hcp technetium / PBE0 / elastic constant C33 659 GPa / elastic constant C44 93.1 GPa / elastic constant C66 161 GPa
aragonite (calcium carbonate) / r2SCAN meta-GGA / lattice constant a 5.695 Å / lattice constant b 4.956 Å / lattice constant c 7.945 Å; vs measured: a = 5.743, b = 4.962, c = 7.969 Å (diffraction, on the paper's own axes)
defect chalcopyrite mercury thiogallate / r2SCAN meta-GGA / lattice constant a 5.585 Å / lattice constant c 10.266 Å; vs measured: a = 5.507, c = 10.23 Å (tetragonal)
LiI (lithium iodide) (Fm-3m, #225) / DFT (PBEsol) / electronic permittivity 4.34; vs measured: electronic permittivity 3.8
KNbO<sub>3</sub> (potassium niobate) (Pm-3m, #221) / r2SCAN+rVV10 / bulk modulus 200 GPa; vs measured: KNbO3 (perovskite, Amm2): bulk modulus 138 GPa
Li2Pt3B (P4332) / r2SCAN+D4 / volume 13 Å³/atom; vs measured: volume 12.84 Å³/atom (diffraction)
rock-salt niobium carbide / SCAN (remark: without LO-TO splitting) / top optical phonon 520 cm-1; vs measured: zone-centre TO phonon 17 THz (zone-centre optical mode, TO and LO not distinguished)
CsCl-type cesium iodide / AM05 / elastic constant C33 21.1 GPa / elastic constant C44 4.2 GPa / elastic constant C66 4.2 GPa; vs measured: C44 6.29 GPa (CsCl type, single crystal, 298 K)
CsErTe<sub>3</sub>Zn (Cmcm, #63) / r2SCANh / volume 36 Å³/atom; vs measured: volume 35.01 Å³/atom (153 K, diffraction)
rock-salt potassium iodide / DFT (PBE) / highest phonon at Γ with LO-TO splitting 127 cm⁻¹ / LO phonon at Γ 127 cm⁻¹; vs measured: zone-centre LO phonon 139 cm⁻¹ (rock-salt, single crystal, from assignment of second-order Raman spectra)
SrB<sub>4</sub>O<sub>7</sub> (strontium tetraborate) (Pmn2<sub>1</sub>, #31) / optB86b-vdW / energy of formation -2.8 eV/atom; vs measured: formation enthalpy -3332.6 kJ/mol, or -2.8783 eV/atom (orthorhombic, 298 K)
Mg3Cd (P63/mmc) / r2SCAN meta-GGA / energy of formation -0.1 eV/atom; vs measured: formation enthalpy -22 kJ/mol for Mg3Cd (D019)
hexagonal Mn<sub>5</sub>Si<sub>3</sub> / DFT (PBE) / spin moment of Mn 2.62 μB; vs measured: ordered moment 2.3 μB (for Mn, the largest of the sites' moments)
Cs2Hg3I8 (Cm) / HSE06 hybrid DFT (remark: it relaxed far from the starting structure) / lattice constant a 7.609 Å / lattice constant b 22.552 Å / lattice constant c 8.258 Å / cell angle β 109.21 degrees
GdRu2 (P63/mmc) / BEEF-vdW / volume 18 Å³/atom
α-beryllium hydride / HSE06+D3 / calculated band gap 6.5 eV
perovskite KZnF3 (Pm-3m) / PBE0 / isotropic shear modulus 37.6 GPa / isotropic Young's modulus 97.1 GPa / isotropic Poisson's ratio 0.293 / elastic constant C11 132 GPa / elastic constant C12 51.3 GPa / elastic constant C13 51.3 GPa; vs measured: shear modulus 39.2 GPa (cubic perovskite, 295 K, Hill average of measured single-crystal elastic constants, ultrasonic pulse), Poisson's ratio 0.289 (cubic perovskite, 295 K, Hill average of measured single-crystal elastic constants, ultrasonic pulse), C11 134.5 GPa, C12 52.7 GPa
BiTaO4 (Pnna) / DFT (PBE) / lattice constant a 5.738 Å / lattice constant b 11.909 Å / lattice constant c 5.040 Å; vs measured: a = 5.638, b = 11.773, c = 4.961 Å (diffraction, on the paper's own axes)
C14 YOs2 (P63/mmc) / HSE06+D3 / energy of formation -0.3 eV/atom; vs measured: formation enthalpy -74.4 kJ/mol (powder, direct synthesis calorimetry at 1473 K)
Ba<sub>4</sub>Ga<sub>5</sub>LiSe<sub>12</sub> (P-42<sub>1</sub>c, #114) / PBE+D3 / lattice constant a 13.593 Å / lattice constant c 6.501 Å; vs measured: a = 13.591, c = 6.515 Å (93 K, diffraction)
Rh<sub>2</sub>SnV (I4/mmm, #139) / RPBE / energy of formation -0.4 eV/atom
B<sub>6</sub>LaNi<sub>12</sub> (Cmc2<sub>1</sub>, #36) / r2SCAN+D4 / lattice constant a 9.509 Å / lattice constant b 7.328 Å / lattice constant c 10.964 Å; vs measured: a = 9.598, b = 7.414, c = 11.075 Å (diffraction, on the paper's own axes)
Ta<sub>2</sub>NiS<sub>5</sub> (tantalum nickel sulfide) (Cmcm, #63) / LAK / volume 21 Å³/atom
alpha-scandium / r2SCAN+rVV10 / longitudinal speed of sound 5.99 km/s / transverse speed of sound 3.54 km/s / Debye temperature 399 K; vs measured: longitudinal speed of sound 5.57 km/s (polycrystal, transducer transit time), transverse speed of sound 3.07 km/s (polycrystal, transducer transit time), Debye temperature 360 K (compiled low-temperature limit)